Q: What does r²SCAN+rVV10 give for K3 Na1 O8 Se1 Te1 (P3m1)?
A: The m_e* is 0.65 m_e.

Q: What does HSEsol give for As2 In3 P1 (C222_1)?
A: The calculated E_g (direct) is 0.686 eV.
When As2 In3 P1 (alloy, F-43m) is measured, the band gap is 0.7 eV (0 K, transmission edge and photoluminescence).

Task: estimate the rev-vdW-DF2 result for an In substitutional on Zn in Cu3 Mg2 Zn1 (R-3m) (substituted fraction x = 1/4) (remark: doubtful: it includes the strain energy of another functional's geometry).
Answer: substitutional energy 0.49 eV

Q: What does DFT-PBE give for the (001) surface of Co1 Ni4 Si10 (C2/m) (d_slab = 8.1 Å)?
A: The E_vac − E_F is 5.00 eV.

Q: What does DFT-PBEsol give for the (010) surface of CoAs2 (P21/c) (11.6 Å film)?
A: The mean NN distance is 2.275 angstrom, the vertical distance between the film's topmost and bottommost nuclei is 10.37 angstrom and the smallest interatomic separation is 2.197 angstrom.

Q: What does optB88-vdW give for the (11-20) surface of Si2CGe (P3m1) (3.5 Å film)?
A: The electron affinity χ is 4.44 eV.

Task: estimate the DFT-PBEsol result for the (110) surface of bcc Li (d_slab = 12.1 Å).
Answer: density of states within about 0.2 eV of the Fermi energy 0.515 states/eV per atom

Q: What does DFT (LDA) give for B1 P1 S4 (I-4)?
A: The m_e* is 1.43 m_e.

Task: estimate the DFT-PBE result for the (11-20) surface of ordered In0.5Ga0.5P0.5As0.5 (R3m) (d_slab = 4.1 Å).
Answer: electron affinity χ 3.62 eV

Q: What does DFT-r2SCAN give for a two-dimensional crystal of tetradymite-type Bi2Te2Se (3-layer)?
A: The electron affinity χ is 4.58 eV.

Task: estimate the DFT-PBEsol result for ordered In0.6Al0.2Ga0.2As (Cm).
Answer: ΔH_f -0.26 eV per atom

Q: What does DFT-PBEsol give for a neutral Si vacancy (site 6 of 6) in ordered Si0.5Ge0.5 (Cm) (36 atoms/cell)?
A: The mean radial displacement of the defect's first coordination shell (positive outward) is -0.368 angstrom and the greatest distance moved by any host atom is 0.438 angstrom.

Q: What does DFT-PBE give for B2 C1 Fe2 Lu1 (Fmmm)?
A: The density of states within about 0.4 eV of the Fermi energy is 0.446 states/eV per atom, the spin polarization near the Fermi level is -52.79 % and the largest local spin magnetic moment μ_spin is 1.678 Bohr magnetons.

Task: estimate the rev-vdW-DF2 result for a two-dimensional crystal of S1 Se1 W1 (Imm2) (1L nanosheet).
Answer: IP 5.48 eV

Task: estimate the DFT-PBE result for the (100) surface of ordered Al0.75In0.25 (I4/mmm) (d_slab = 8.4 Å).
Answer: density of states within about 0.2 eV of the Fermi energy 0.465 states/eV per atom

Q: What does DFT (LDA) give for a Ge substitutional on Al (next to 1 As and 3 P) in ordered Ga0.6Al0.4P0.6As0.4 (Cm) (substituted fraction x = 1/6) (remark: doubtful: it includes the strain energy of another functional's geometry)?
A: The substitutional energy is 2.01 eV.